First-principles data

CaMgAl2Sn2N6 (space group Cm) was studied in HSE06, where its computed band-gap energy equals 2.34 eV.
GaAlN2 (space group Pmc21) was studied in r2SCAN, where its K0 equals 204 GPa.
Within r2SCAN, Ca2MgMoO6 (space group P21/c) is found to have a formation enthalpy of -2.91 eV atom⁻¹.
La2Ni3PdSb4 (space group P-4m2) was studied in r2SCAN, where its crystal density equals 8.33 g/cm³, its E_hull (compound itself excluded from the hull) equals 11 meV per atom, its cohesive energy (E_coh) equals 4.41 eV atom⁻¹ and its DOS(EF) equals 0.39 per eV per atom.
Mg3CdV2F12 (space group Cmm2) was studied in r2SCAN+U (remark: the magnetic order is undecided), where its net magnetization equals 0.33 Bohr magnetons per atom.
Within r2SCAN, NiAuSn8 (space group C222) is found to have a crystal density of 8.31 g/cm³, an E_hull (compound itself excluded from the hull) of 89 meV per atom, a cohesive energy (E_coh) of 3.41 eV atom⁻¹ and a DOS(EF) of 0.36 per eV per atom.
Within r2SCAN, Ru3Ge (space group P63/mmc) is found to have a net magnetization of 0.52 Bohr magnetons per atom.
Ti2V8Cd2Al4C5 (space group P-3m1) was studied in r2SCAN, where its net magnetization equals 0.00 Bohr magnetons per atom.
boron monophosphide (BP) (space group P63mc) was studied in HSE06, where its computed direct gap Eg^dir equals 3.82 eV. Experimentally, BP (F-43m) has a smallest direct gap of 4.25 eV (film, photo- and electroreflectance).
Within r2SCAN, Sc5ON4 (space group I4/m) is found to have a shear modulus G of 162 GPa and an E-modulus of 387 GPa.
Within r2SCAN, Cu3AsSe3S (space group Cm) is found to have a volume per atom of 20.5 Å^3/atom.
Within r2SCAN, Be3WN4 (space group Pmn21) is found to have a volume per atom of 8.9 Å^3/atom.
Within PBEsol, NaScTe (space group I4/mmm) is found to have a volume per atom of 26.3 Å^3/atom.
CdAl2GeAs4 (space group I-4) was studied in HSE06 with spin-orbit coupling, where its HSE06 direct–fundamental gap difference including SOC equals 0.02 eV and its spin–orbit lowering of the HSE06 gap Eg equals 0.11 eV.
Within r2SCAN+rVV10, Bi23MoAs8Te23Se (space group P1) is found to have a volume per atom of 33.2 Å^3/atom.
The (20-21) face of V2GaC MAX phase was studied in r2SCAN, where its E_surf equals 2.24 J/m2.